According to hybrid DFT (HSE06), Zr5VAu2 in P-4m2, No. 115 (remark: not the ground state) has a magnetization M of 0.21 μB/atom.
According to DFT (r2SCAN), TiV2Cr in P4/mmm, No. 123 (remark: without LO-TO splitting) has a highest optical phonon frequency at Γ of 284 cm^-1.
According to hybrid DFT (HSE06), Na2CdZrO4 in I-4, No. 82 has a calculated minimum direct band gap of 4.529 eV.
According to PET-OMAD-S (machine-learned potential), V2SiGe in P2_1, No. 4 has a formation energy per atom of -0.43 eV/atom.
According to BEEF-vdW, KrH2 in P4_2/mnm, No. 136 has a formation energy per atom of 0.00 eV/atom.
At the r2SCAN+rVV10 level, Sn2Ge2Se3Te in Pm (+4.5% uniaxial strain along [010], other dimensions held) shows a min. optical phonon freq. at Γ (imag. as negative) of 27.87 cm^-1.
At the hybrid DFT (HSE06) level, BSiPN4 in R3, No. 146 shows a calculated minimum direct band gap of 6.118 eV and a mh* (harmonic average over directions) of 1.122 m0.
According to PET-OMAD-S (machine-learned potential), Y2NBr3 in C2/m has a Hill shear modulus of 10.69 GPa, an E_VRH of 26.44 GPa, a highest Γ-point phonon frequency of the simulation cell of 582.4 cm^-1, a VRH Poisson's ratio of 0.237, a polycrystalline longitudinal elastic wave velocity vl of 2.602 km/s and an isotropic aggregate VS of 1.528 km/s.
At the MS2 level, MgZrIrCo in F-43m, No. 216 (remark: doubtful: it includes the strain energy of another functional's geometry) shows a formation energy per atom of -0.48 eV/atom.
At the DFT-PBEsol level, Mo3N in R-3c shows a calculated band-gap energy of 0.00 eV.
According to PET-OMat-S (machine-learned potential), Au4Cu in I4/mmm has a min. optical phonon freq. at Γ (imag. as negative) of 45.86 cm^-1.
At the GW (G0W0 from HSE06) level, BaBi2S3O3 in Cm, No. 8 shows a calculated band-gap energy of 1.74 eV.
According to MVS, KLi2P in R3m, No. 160 has an electron effective mass of 0.31 m0.
According to DFT (r2SCAN), Cs2PbCl2At2 in I4/mmm, No. 139 (+2% [110] uniaxial strain) has an average volume per atom of 46.1 Å^3/atom.
According to hybrid DFT (HSE06), SnPt3Ge2 in P6/mmm, No. 191 (at the lattice parameters of SnCo3Ge2) has a min. optical phonon freq. at Γ (imag. as negative) of -97.26 cm^-1.
According to rVV10, tetradymite-type Bi2Te2Se in R-3m, No. 166 (remark: without LO-TO splitting) has a highest optical phonon frequency at Γ of 142 cm^-1. Experimentally, Bi2Te2Se (R-3m) has a highest zone-centre phonon of 155 cm⁻¹ (at 10 K, by Raman scattering, on a single crystal).